DFT-r2SCAN gives ScCoZn$_2$ (Cmcm) a largest local spin moment inside an integration sphere of 1.21 Bohr magnetons.

r2SCAN+U predicts that FrFeCr$_2$O$_8$ (P$\bar{3}$) has a largest local spin moment inside an integration sphere of 4.00 Bohr magnetons.

DFT-r2SCAN gives MoFeAl (I4mm) a largest local spin moment inside an integration sphere of 1.85 Bohr magnetons.

r2SCAN+U gives Ca$_2$FeAl$_2$Si$_3$O$_{13}$ (P2$_1$/m) a largest local spin moment inside an integration sphere of 3.96 Bohr magnetons.

r2SCAN+U gives KCuZrF$_7$ (Cmcm) a largest local spin moment inside an integration sphere of 0.80 Bohr magnetons and an energy of the lowest competing magnetic order relative to the lowest altermagnetic order of -22 meV per magnetic atom.

r2SCAN+U gives Cu(VO)$_2$(PO$_4$)$_2$ (P2$_1$/c) a largest local spin moment inside an integration sphere of 0.75 Bohr magnetons and an energy of the lowest competing magnetic order relative to the lowest altermagnetic order of -2.2 meV per magnetic atom.

DFT-r2SCAN predicts that Zr$_4$FeAg (P4/mcc) has a largest local spin moment inside an integration sphere of 1.08 Bohr magnetons.

DFT-r2SCAN gives LaMnCuC (P4/nmm) a largest local spin moment inside an integration sphere of 2.55 Bohr magnetons.

DFT-r2SCAN predicts that SrCaFe2As2F2 (P4mm) has a largest local spin moment inside an integration sphere of 2.90 Bohr magnetons and an energy of the lowest competing magnetic order relative to the lowest altermagnetic order of -230 meV per magnetic atom.

DFT-r2SCAN predicts that V$_2$Fe$_3$Al$_3$ (Immm) has a largest local spin moment inside an integration sphere of 2.15 Bohr magnetons.

DFT-r2SCAN predicts that Ag2AuV3S6 (P-62m) has a largest local spin moment inside an integration sphere of 0.78 Bohr magnetons.

DFT-r2SCAN predicts that Ti4MoBi2 (I4/mcm) has a largest local spin moment inside an integration sphere of 0.58 Bohr magnetons and an energy of the lowest competing magnetic order relative to the lowest altermagnetic order of -3.8 meV per magnetic atom.

DFT-r2SCAN gives Y$_{12}$MgCo$_5$ (Immm) a largest local spin moment inside an integration sphere of 1.50 Bohr magnetons.

DFT-r2SCAN predicts that Zr$_3$FeIr$_2$ZnAl$_2$ (Amm2) has a largest local spin moment inside an integration sphere of 2.32 Bohr magnetons.

r2SCAN+rVV10 predicts that Zr3TeBr7 (P3m1) has a largest local spin moment inside an integration sphere of 0.54 Bohr magnetons.

DFT-r2SCAN predicts that SrAgW$_2$O$_8$ (P$\bar{1}$) has a largest local spin moment inside an integration sphere of 0.39 Bohr magnetons.

r2SCAN+U predicts that K$_4$SrNp$_3$O$_{12}$ (Im$\bar{3}$m) has a largest local spin moment inside an integration sphere of 0.96 Bohr magnetons.

r2SCAN+rVV10 predicts that Li$_2$TlPdBr$_6$ (P$\bar{1}$) has a largest local spin moment inside an integration sphere of 0.48 Bohr magnetons.

DFT-r2SCAN predicts that CaY3Mn4Si4 (P4mm) has a largest local spin moment inside an integration sphere of 3.62 Bohr magnetons, an average spin splitting in the highest 1 eV of occupied states of 0.054 eV, an average spin splitting in the lowest 1 eV of unoccupied states of 0.094 eV, a maximum spin polarisation of the current of 27 % and an energy of the lowest competing magnetic order relative to the lowest altermagnetic order of 11 meV per magnetic atom.

DFT-r2SCAN gives MgTi2MnIr2Ga2 (P-4m2) a largest local spin moment inside an integration sphere of 3.81 Bohr magnetons.

DFT-r2SCAN gives ScHfFeNi (P4mm) a largest local spin moment inside an integration sphere of 1.16 Bohr magnetons.

DFT-r2SCAN predicts that CrFe$_2$CoP$_2$ (Pmc2$_1$) has a largest local spin moment inside an integration sphere of 2.75 Bohr magnetons and an energy of the lowest competing magnetic order relative to the lowest altermagnetic order of -18 meV per magnetic atom.

DFT-r2SCAN gives orthorhombic gadolinium pyrosilicate (Pnma) a largest local spin moment inside an integration sphere of 6.85 Bohr magnetons and an energy of the lowest competing magnetic order relative to the lowest altermagnetic order of -0.2 meV per magnetic atom.

In the lab, CoAs2O6 (P-31m) shows an ordered moment of 2.66 μB (for Co, low-temperature neutron powder diffraction). r2SCAN+U gives CoAs$_2$O$_6$ (P$\bar{3}$1m) a largest local spin moment inside an integration sphere of 2.67 Bohr magnetons.